First-principles data

| compound | symmetry | system | method | computed min. direct gap [eV] | experiment |
|---|---|---|---|---|---|
| Ag2SnTe3 | Fdd2 | (010) surface, 20.3 Å film | HSE06 | 0.732 | - |
| CdZnSe2 | R3m | (11-20) surface, 10.3 Å film | PBEsol | 1.404 | bulk CdZnSe2 (alloy, F-43m): band gap = 2.1 eV (experimental value quoted from Adachi's 2009 compilation) |
| KGeNO | Pca21 | (100) surface, 14.4 Å film | GAM | 2.381 | - |
| K<sub>2</sub>S<sub>2</sub>O<sub>5</sub> | P2<sub>1</sub>/m | (010) slab, 9.2 Å film | HISS | 5.145 | - |
| Au<sub>2</sub>RbPSe<sub>4</sub> | I222 | - | HISS | 2.580 | - |
| InSnRbCl<sub>6</sub> | P312 | (11-20) slab, 3.5 Å film | HSE06 | 3.970 | - |
| HgKS | C2/m | (001) slab, 14.2 Å film | PBE0@PBE | 2.587 | - |
| InAl2B2As5 | R3m | (11-20) surface, 3.8 Å film | HISS | 2.313 | - |
| CuBaSb | P6<sub>3</sub>/mmc | (11-20) slab, 9.1 Å film | N12-SX | 1.240 | - |
| KBH<sub>4</sub> | P4<sub>2</sub>/nmc | (100) slab, 7.0 Å film | HISS | 6.830 | - |
| HfGeN<sub>2</sub>O | Cc | - | HSE06 | 4.824 | - |
| RaTe | Fm-3m | (110) slab, 12.6 Å film | PBEsol | 1.284 | - |
| ZnHg<sub>2</sub>Cd<sub>2</sub>S<sub>5</sub> | Cm | - | HSE12s | 1.555 | - |
| CdHg2S2Se | Cmc21 | - | r2SCAN+SOC | 0.248 | - |
| zinc-blende LiCl | - | (110) slab, 15.4 Å film | HSE06 | 7.197 | bulk LiCl (rock salt, Fm-3m): band gap = 9.4 eV (mostly low-temperature values) |
| Ga<sub>2</sub>In<sub>2</sub>SSe<sub>3</sub> | Pm | - | HSE06+D3 | 1.590 | - |